DFT results

| Formula | Space group | Case | Functional | Remark | Result | measured |
|---|---|---|---|---|---|---|
| β-Si3N4 | P63/m, no. 176 | (0001) facet, film 7.3 angstroms in thickness | GGA-PBE | - | surface energy γ 2.68 J/m2 | Si3N4 (phase not stated): mean surface energy = 1.8 J/m² (clean powder) |
| Al3 Ga1 O6 | R3, no. 146 | substitutional Mo impurity at the Al site (MoAl) (site 3 of 3), substituted fraction x = 1/12 | SCAN | - | net spin magnetisation per cell 3 Bohr magnetons; largest atomic spin magnetic moment 2.542 Bohr magnetons | - |
| Al1 N1 | F-43m, no. 216 | substitutional C impurity at the N site (CN), substituted fraction x = 1/27 | MACE-MPA-0 (machine-learned potential) | - | substitution energy E_sub 3.55 eV | - |
| Pb1 Sn1 Te4 Tl2 | - | thin film exposing the (100) face, film thickness ca. 7 Å, {0001} surface in the underlying hexagonal setting | GGA-PBEsol | - | electronic DOS in a window of about ±0.2 eV centered on the Fermi energy 0.731 states/eV per atom | - |
| Cu1 Sn4 | Ccce, no. 68 | (110) facet, film 11.3 angstroms in thickness | GGA-PBE | doubtful | electronic DOS in a window of about ±0.2 eV centered on the Fermi energy 0.467 states/eV per atom | - |
| C1 Mo1 Ti1 | P3m1, no. 156 | (11-20) facet, film 7.5 angstroms in thickness | PET-OMat-S (machine-learned potential) | - | surface energy γ 3.03 J/m2 | - |
| ZnWO4 | P2/c | - | HSE06@PBE | - | calculated direct gap Eg,dir 4.674 eV | - |
| Ge7 Si1 | C2/m, no. 12 | neutral Ge vacancy defect (VGe) (site 4 of 5), germanium-rich, 32 atoms/cell | PET-MAD-S 1.6 (machine-learned potential) | - | defect formation enthalpy ΔHf 2.79 eV | - |
| zinc-blende SnGe | - | - | AM05 | - | electronic DOS in a window of about ±0.4 eV centered on the Fermi energy 0.069 states/eV per atom | - |
| Y2Sc2HfZrO10 | Cm | - | SevenNet-0 (machine-learned potential) | - | aggregate shear-wave velocity VS 3.253 km/s; ΘD (elastic) 442.3 K | - |
| Mo1 S1 Se1 | P-3m1, no. 164 | two-dimensional crystal, 3L | PBE+D3(BJ) | - | calculated E_gap 0.73 eV | Mo1 S1 Se1 (Janus 1H monolayer, P3m1): optical gap = 1.75 eV (monolayer, 77 K, photoluminescence) |
| Ge3 La1 Rh1 | I4mm, no. 107 | (100) facet, film 8.8 angstroms in thickness | MS2 | - | electronic DOS in a window of about ±0.2 eV centered on the Fermi energy 0.484 states/eV per atom | - |
| Hf1 W1 | Cmmm, no. 65 | (100) facet, film 11.7 angstroms in thickness | DFT-LDA | - | electronic DOS in a window of about ±0.2 eV centered on the Fermi energy 1.221 states/eV per atom | - |
| Mo1 S5 Se1 W2 | Cm, no. 8 | - | HSE06@PBE | - | calculated E_gap 1.27 eV | - |
| F2 K4 Se2 Sr1 | P4/mmm, no. 123 | - | PBE+D3(BJ) | - | calculated largest gap near EF 1.225 eV; calculated electronic gap between occupied and empty levels 1.225 eV | - |
| Pt1 Si1 Sr1 | P213, no. 198 | substitutional Ca impurity at the Sr site (CaSr), 25% Ca substitution | PW91 | - | electronic DOS in a window of about ±0.4 eV centered on the Fermi energy 0.272 states/eV per atom | - |